PBEsol gives a neutral Ge vacancy defect (site 2 of 2) in Ti<sub>6</sub>Ni<sub>16</sub>Ge<sub>7</sub> (Fm-3m) (simulation box of 29 atoms) a mean outward NN displacement Δr around the defect of -0.117 angstrom and a maximum host-atom displacement of 0.117 angstrom.
PBE predicts that Y substituting for Ca (site 2 of 2) in ordered Ba<sub>0.5</sub>Sr<sub>0.5</sub>CaSn (Pmn2<sub>1</sub>) (1 in every 8 substituted) (remark: doubtful: it includes the strain energy of another functional's geometry) has an energy of substitution of 0.42 eV.
PBE predicts that a thin (10-10)-oriented layer of SnCu (thickness ~11 Å, Al replacing the outermost Sn atoms) has a computed energy band gap of 0.00 eV.
r2SCAN predicts that a (100)-oriented orthorhombic NiGe surface (Pnma) (13.5 Å slab) has a mean density of states in a window of roughly ±0.2 eV centred on E<sub>F</sub> of 0.457 states/eV per atom.
PBE gives Te substituting for Sb in cubic antiperovskite Ca<sub>3</sub>NSb (1 in every 7 substituted) an energy of substitution of -0.03 eV.
MACE-MPA-0 (machine-learned potential) gives a neutral Si antisite on the Ge site (site 1 of 2) in ordered Ge<sub>0.75</sub>Si<sub>0.25</sub>O<sub>2</sub> (C2) (24-atom supercell, referenced to the pure elements) a formation enthalpy of -3.54 eV.
WC predicts that NiPdGe (P-62m) has a computed energy band gap of 0.00 eV.
r2SCAN gives a neutral W antisite on the Ta site in TaNbWC<sub>3</sub> (I4mm) (simulation box of 30 atoms) a mean density of states in a window of roughly ±0.4 eV centred on E<sub>F</sub> of 0.363 states/eV per atom.
PET-MAD-S 1.6+D3(BJ) (machine-learned potential) predicts that a 2D sheet of BiSbSeTe<sub>2</sub> (R3m) (number of layers: 1) has a cleavage energy E<sub>cl</sub> of 0.35 J/m².
r2SCAN predicts that a (010)-oriented HgP<sub>4</sub> surface (P2<sub>1</sub>/c) (15.6 Å slab) has a nearest-neighbor distance averaged over all atoms of 2.256 angstrom, a slab thickness between the outermost nuclei of 14.71 angstrom and a min. internuclear distance of 2.144 angstrom.
PET-OMat-S (machine-learned potential) gives Sb substituting for Sn in AuSn<sub>4</sub> (C2/c) (1 in every 24 substituted) an energy of substitution of 0.24 eV.
r2SCAN predicts that Pt<sub>6</sub>Si<sub>2</sub>Ge (P-6) has a mean density of states in a window of roughly ±0.4 eV centred on E<sub>F</sub> of 0.192 states/eV per atom.
PBE gives a neutral O vacancy defect (site 1 of 6) in ordered W<sub>0.5</sub>Mo<sub>0.5</sub>O<sub>3</sub> (Pm) (simulation box of 32 atoms) (remark: doubtful) a total spin magnetic moment of the cell of 0.205 Bohr magnetons and a highest spin magnetic moment among all atomic sites of 0.116 Bohr magnetons.
SevenNet-0+D3(BJ) (machine-learned potential) gives ordered Sn<sub>0.5</sub>Si<sub>0.5</sub>O<sub>2</sub> (C222<sub>1</sub>) a G<sub>Hill</sub> of 15.74 GPa, a polycrystalline Young's modulus (Hill) of 34.08 GPa and a highest zone-center phonon frequency of the computed cell of 989.8 1/cm.
LDA predicts that a 2D sheet of CdI2-type HfSe<sub>2</sub> (2L) has a valence band maximum below the vacuum level of 5.56 eV.
LDA predicts that CuCrS<sub>2</sub> (R3m) has a highest spin magnetic moment among all atomic sites of 3.099 Bohr magnetons. In the lab, it shows an ordered moment of 2.37 μB (for Cr, by neutron diffraction).
PET-OMAD-S+D3(BJ) (machine-learned potential) gives ordered CuBr<sub>0.25</sub>Cl<sub>0.75</sub> (P-43m) a polycrystalline shear wave velocity of 1.312 km s⁻¹ and a Debye temperature derived from elastic moduli of 167.8 K.
PBEsol predicts that L10 CuNi has a bulk modulus B of 201 GPa.
PBE+D3(BJ) gives ordered Hf<sub>0.5</sub>Zr<sub>0.5</sub>S<sub>3</sub> (Pm) a crystal density of 4.786 g cm⁻³, a nearest-neighbor distance averaged over all atoms of 2.335 angstrom, a cell parameter a of 5.064 angstrom, a b of 3.591 angstrom, a cell length c of 8.884 angstrom and a lattice angle β of the conventional cell of 97.07 deg.
PBE gives monoclinic LaTaO<sub>4</sub> (remark: doubtful: it includes the strain energy of another functional's geometry) a formation energy per atom of -3.26 eV/atom.
PBE+D3(BJ) gives a neutral S vacancy defect in β-NaS (in the sodium-rich limit, using a cell of 32 atoms) (remark: doubtful: it includes the strain energy of another functional's geometry) a formation enthalpy of -0.86 eV.
PBE predicts that a (010)-oriented AgCuAl surface (Imm2) (6.3 Å slab) has a WF of 3.82 eV.
PBE gives a (100)-oriented MgMn<sub>2</sub>Ir surface (Ama2) (9.0 Å slab) (remark: not the ground state) a nearest-neighbor distance averaged over all atoms of 2.650 angstrom, a slab thickness between the outermost nuclei of 7.278 angstrom and a min. internuclear distance of 2.562 angstrom.
PBEsol gives a neutral interstitial O atom in Hg (P6/mmm) (simulation box of 27 atoms) a mean density of states in a window of roughly ±0.4 eV centred on E<sub>F</sub> of 0.286 states/eV per atom.